Simulation summary

In experiments on undoped CdSiAs2 (I-42d), the band gap is 1.6 eV. HSE gives S substituting for As in chalcopyrite CdSiAs2 (space group I-42d) (1 in 16) (remark: doubtful: a missing or small moment may come from starting with too little spin, or none) a calculated widest gap near the Fermi level of 1.101 eV and a calculated gap between filled and empty levels of 0.000 eV. r²SCAN gives Na7PbLi8S8 (space group Cm) (middle pair) a calculated widest gap near the Fermi level of 1.635 eV and a calculated gap between filled and empty levels of 1.223 eV. r²SCAN predicts that a N-for-O substitution (NO) (next to 2 Hf and 1 Sn) in SnHfO₄ (space group Pmn2₁) (12.5% N-doped) has a calculated widest gap near the Fermi level of 1.221 eV and a calculated gap between filled and empty levels of 1.221 eV. Measurements on SiO2 (P42/mnm) find an optical gap of 8.75 eV (single crystal, 290 K, optical absorption threshold). r²SCAN predicts that stishovite (silicon dioxide) (space group P4₂/mnm) has a calculated widest gap near the Fermi level of 6.512 eV and a calculated gap between filled and empty levels of 6.512 eV. In the lab, undoped MgO (Fm-3m) shows a band gap of 8.0 eV (probably optical gap). GGA-PBEsol gives a Be-for-Mg substitution (BeMg) in magnesia (MgO) (1 in every 27 substituted) a calculated widest gap near the Fermi level of 4.537 eV and a calculated gap between filled and empty levels of 4.537 eV. Experimentally, undoped La2Sn2O7 (pyrochlore, Fd-3m) has a band gap of 4.3 eV. r²SCAN predicts that a Hf-for-Sn substitution (HfSn) in pyrochlore lanthanum stannate (1 in every 8 substituted) has a calculated widest gap near the Fermi level of 3.689 eV and a calculated gap between filled and empty levels of 3.689 eV. HSE gives a S-for-O substitution (SO) in Rb₂Cs₂OBr₂ (space group I4/mmm) (1 in every 5 substituted) a calculated widest gap near the Fermi level of 2.074 eV and a calculated gap between filled and empty levels of 2.074 eV. DD-RSH-CAM gives a Ga-for-Sn substitution (GaSn) in SnSrF₆ (space group Fm3̄m) (1 in every 4 substituted) a calculated widest gap near the Fermi level of 6.319 eV, a calculated gap between filled and empty levels of 5.811 eV, a net spin moment of the cell of 1 μB and a largest spin moment on one atom of 0.152 μB. In the lab, undoped WBa2O5 (Pnma) shows a band gap of 3.9 eV (powder, UV-vis diffuse reflectance). HSE predicts that a Co-for-W substitution (CoW) in WBa₂O₅ (space group Pnma) (1 in every 4 substituted) (remark: doubtful: the cell isn't fully relaxed) has a calculated widest gap near the Fermi level of 1.444 eV, a calculated gap between filled and empty levels of 1.444 eV, a net spin moment of the cell of 3 μB and a largest spin moment on one atom of 1.888 μB. HISS gives Fr2LiInCl6 (space group Fm-3m) a calculated widest gap near the Fermi level of 4.951 eV and a calculated gap between filled and empty levels of 4.951 eV. HSE gives a Se-for-Ta substitution (SeTa) in Ta₂SrBa₃O₉ (space group P3̄m1) (1 in every 4 substituted) a calculated widest gap near the Fermi level of 2.581 eV, a calculated gap between filled and empty levels of 1.157 eV, a net spin moment of the cell of 1 μB and a largest spin moment on one atom of 0.172 μB. HSE predicts that P substituting for Se in ZnAlAsSe (space group R3m) (1 in 7) has a calculated widest gap near the Fermi level of 2.452 eV and a calculated gap between filled and empty levels of 0.000 eV. HSE predicts that a Zn-for-Tl substitution (ZnTl) (next to 2 At and 4 Br) in Tl₄Br₃At (space group Cmmm) (1 in every 16 substituted) has a calculated widest gap near the Fermi level of 1.191 eV, a calculated gap between filled and empty levels of 1.044 eV, a net spin moment of the cell of 1 μB and a largest spin moment on one atom of 0.400 μB. Experimentally, undoped SrBi2O6 (P-31m) has an optical gap of 2.0 eV (diffuse reflectance). DD-RSH-CAM gives Ru substituting for Bi in SrBi2O6 (space group P-31m) (12.5% Ru) a calculated widest gap near the Fermi level of 3.982 eV, a calculated gap between filled and empty levels of 3.982 eV, a net spin moment of the cell of 3 μB and a largest spin moment on one atom of 2.012 μB. HSE06+SOC gives a neutral Te vacancy (8-fold site) in K6MnTe4 (space group P63mc) (44-atom cell) a calculated widest gap near the Fermi level of 1.252 eV, a calculated gap between filled and empty levels of 0.767 eV, a net spin moment of the cell of 19.99 μB, a largest spin moment on one atom of 4.488 μB and a largest orbital moment on one atom, in size of 0.017 μB. GGA-PBEsol gives a neutral vacant Zn site (VZn) (site 3 of 4) in Zn₄Mg₃Se₇ (space group R3m) (42-site supercell) a calculated widest gap near the Fermi level of 1.234 eV and a calculated gap between filled and empty levels of 0.000 eV. HISS predicts that Nb substituting for Ta in a sheet of HfTaS3Se (1 in 6) has a calculated widest gap near the Fermi level of 0.564 eV and a calculated gap between filled and empty levels of 0.129 eV. HSE predicts that MgHg3Se2Te2 (space group Pmm2) has a calculated widest gap near the Fermi level of 0.410 eV and a calculated gap between filled and empty levels of 0.410 eV. HSE predicts that a neutral vacant Al site (VAl) (site 3 of 5) in Al₅P₄Sb (space group Cm) (50-site supercell) has a calculated widest gap near the Fermi level of 0.760 eV, a calculated gap between filled and empty levels of 0.760 eV, a net spin moment of the cell of 1 μB and a largest spin moment on one atom of 0.139 μB. HSE predicts that a Ba-for-Sr substitution (BaSr) in strontium dioxide (SrO₂) (space group Cmcm) (25% Ba-doped) has a calculated widest gap near the Fermi level of 4.345 eV and a calculated gap between filled and empty levels of 4.345 eV. HSE predicts that Zn₂Cu₂Ca₃P₄ (space group P3̄m1) has a calculated widest gap near the Fermi level of 0.685 eV and a calculated gap between filled and empty levels of 0.685 eV. DD-r2SCANH+SOC gives a Se-for-O substitution (SeO) in lithium niobite (LiNbO₂) (space group P6₃/mmc) (25% Se-doped) a calculated widest gap near the Fermi level of 1.458 eV and a calculated gap between filled and empty levels of 1.458 eV. RS-DDH predicts that a neutral vacant Na site (VNa) in AgNa₂Cl₃ (space group I4/mmm) (30-site supercell) (remark: doubtful: a hybrid seldom loses a moment, so this one has probably kept a false state from its start) has a calculated widest gap near the Fermi level of 4.162 eV, a calculated gap between filled and empty levels of 0.000 eV, a net spin moment of the cell of 0.002 μB and a largest spin moment on one atom of 0.000 μB. GGA-PBEsol gives CoZr₆Cl₁₅ (space group Im3̄m) a calculated widest gap near the Fermi level of 0.989 eV and a calculated gap between filled and empty levels of 0.989 eV.